{"formula": "bromellite (BeO)", "case": "(11-20) face, 10.8-Å-thick slab", "xc": "PBE", "calculated E_g (direct) [eV]": 6.452, "observed": "bulk BeO (P63mc): band gap = 10.6 eV"}
{"formula": "HfSnO4", "sg": "I41/amd", "case": "(101) surface, 9.7 Å film", "xc": "vdW-DF-cx", "calculated E_g (direct) [eV]": 1.901}
{"formula": "diamond cubic Si(001) surface", "sg": "Fd-3m, cubic", "case": "6.8-Å-thick slab passivated with hydrogen", "xc": "PBEsol", "calculated E_g (direct) [eV]": 1.558, "observed": "bulk Si (diamond, Fd-3m): smallest direct gap = 3.4 eV (approximate)"}
{"formula": "InAl2As2Sb(010) surface", "sg": "Imm2, orthorhombic", "case": "8.5-Å-thick slab", "xc": "PBEsol", "calculated E_g (direct) [eV]": 0.849}
{"formula": "WSBr", "sg": "F-43m", "case": "(001) surface, 15.1 Å film", "xc": "HSE06@PBE", "calculated E_g (direct) [eV]": 1.424}
{"formula": "CuPt-ordered Ga2AsSb", "sg": "R3m", "case": "(11-20) surface, 6.3 Å film", "xc": "r2SCAN", "calculated E_g (direct) [eV]": 0.534, "observed": "bulk GaAs0.5Sb0.5 (alloy, F-43m): band gap = 0.81 eV"}
{"formula": "moganite (SiO2)", "sg": "C2/c", "case": "(001) surface, 3.4 Å film", "xc": "PBE0@PBE", "calculated E_g (direct) [eV]": 7.635, "observed": "bulk SiO2 (P42/mnm): optical gap = 8.75 eV (single crystal, 290 K, optical absorption threshold)"}
{"formula": "ZnBi(001) surface", "sg": "Pbca, orthorhombic", "case": "4.2-Å-thick slab", "xc": "PBE", "calculated E_g (direct) [eV]": 0.894}
{"formula": "w-BN", "sg": "P63mc", "case": "(11-20) surface, 5.1 Å film", "xc": "GLLB-SC", "calculated E_g (direct) [eV]": 6.772, "observed": "BN (hexagonal (layered), P63/mmc): smallest direct gap = 6.42 eV (film, 300 K, photocurrent excitation spectroscopy)"}
{"formula": "hexagonal CdS(10-10) surface", "case": "18.1-Å-thick slab", "xc": "vdW-DF2", "calculated E_g (direct) [eV]": 1.335, "observed": "bulk CdS (P63mc): band gap = 2.42 eV"}
{"formula": "In2SeS", "sg": "P63mc", "case": "sheet, 3 layers", "xc": "optB88-vdW", "calculated E_g (direct) [eV]": 0.934}
{"formula": "ferroelectric LiNbO3(11-20) surface", "case": "7.8-Å-thick slab", "xc": "HSE06@PBE", "calculated E_g (direct) [eV]": 4.913, "observed": "bulk LiNbO3 (R3c): smallest direct gap = 4.3 eV (single crystal, 298 K, direct transition)"}
{"formula": "Si2GeSn", "sg": "P3m1", "case": "(11-20) surface, 8.1 Å film, hydrogen-capped", "xc": "PBE", "calculated E_g (direct) [eV]": 1.917}
{"formula": "AlNbO4(010) surface", "sg": "Cmmm, orthorhombic", "case": "6.5-Å-thick slab", "xc": "LDA", "calculated E_g (direct) [eV]": 2.915}
{"formula": "chalcopyrite AgGaSe2", "sg": "I-42d", "case": "(110) surface, 8.4 Å film", "xc": "HSE06@PBE", "calculated E_g (direct) [eV]": 2.404, "observed": "bulk AgGaSe2 (I-42d): band gap = 1.83 eV (direct)"}
{"formula": "Pb2TeS", "sg": "R-3m", "case": "(11-20) surface, 4.4 Å film", "xc": "HSE06", "calculated E_g (direct) [eV]": 2.273}